Computed values

AlHgSbSe (#160) / vdW-DF-cx / volume: 29.5 Å³ per atom
alpha-AlH3 / MACE-MPA-0 (machine-learned potential) / volume: 8.9 Å³ per atom [measured: AlH3 (Pnnm): volume 9.52 Å³/atom (293 K, diffraction)]
Nb5Se4 (#87) / PET-OMAD-S (machine-learned potential) / volume: 18.3 Å³ per atom
NiSnZr (#63) / SCAN+rVV10 / volume: 18.5 Å³ per atom [measured: NiSnZr (F-43m): volume 19.04 Å³/atom (diffraction)]
C7H5NS5 (#2), -1.5% [100] uniaxial strain / r2SCAN+D3(BJ) / volume: 13.6 Å³ per atom
FeS6V2 (#12) / r2SCAN+D3(BJ) / volume: 16.9 Å³ per atom
C4Hf5P (#71) / GAM / volume: 13.3 Å³ per atom
Nb5CuAl4 (P4/mmm) / SevenNet-l3i5 (machine-learned potential) / volume: 16.5 Å³ per atom